Computed values

We ran LDA on TiVO4 in #14 ((001)-plane biaxial strain: -1.5%, cell clamped out of plane) and found that its net magnetization is 0.2 μB/atom.
We ran GGA-PBEsol on CoFeTiO5 in #8 and found that its net magnetization is 0.0 μB/atom.
When MoV3Se8 in C2/m (-2.4% biaxial strain in the (001) plane, other dimensions held) is calculated with GGA-PBEsol, the net magnetization is 0.2 μB/atom.
We ran r²SCAN on CoAl2Cu in P-6m2 and found that its net magnetization is 0.2 μB/atom.
We ran GGA-PBE on L10 PdFe and found that its net magnetization is 1.7 μB/atom. Experimentally, Fe0.5Pd0.5 (alloy, Fm-3m) has a saturation moment per atom of 1.586 μB.
We ran PBE+U on zircon-type YVO4 and found that its net magnetization is 0.0 μB/atom.
We ran PBE+U on BaCr2Al2O7 in #63 and found that its net magnetization is 0.5 μB/atom.
When ZrCu3O4 in #10 (at 1.5 gigapascals) is calculated with WC, the net magnetization is 0.1 μB/atom.
We ran revPBE on FeCr2S2Se2 in C2/m (+1.6% biaxial strain in the (001) plane) and found that its net magnetization is 0.3 μB/atom.
We ran GGA-PBE on ScMn6Sn6 in P6/mmm and found that its net magnetization is 1.0 μB/atom.
When MnZn3 in P63/mmc is calculated with LDA, the net magnetization is 0.6 μB/atom.
When face-centered cubic Co (ε_[111] = +1.5%, uniaxial) is calculated with GGA-PBE, the net magnetization is 1.7 μB/atom. Experiment gives unstrained Co (close-packed cubic, Fm-3m) a saturation moment per atom of 1.7 μB.
When Li2La2Cr3O10 in #71 is calculated with r²SCAN, the net magnetization is 0.4 μB/atom.
When Co2PtNi9 in #123 is calculated with WC, the net magnetization is 0.8 μB/atom.
When GdPtHgMg in F-43m is calculated with GGA-PBE, the net magnetization is 1.8 μB/atom.
When TaCo2 in #227 (+1% (111) biaxial strain) is calculated with GGA-PBEsol, the net magnetization is 0.2 μB/atom.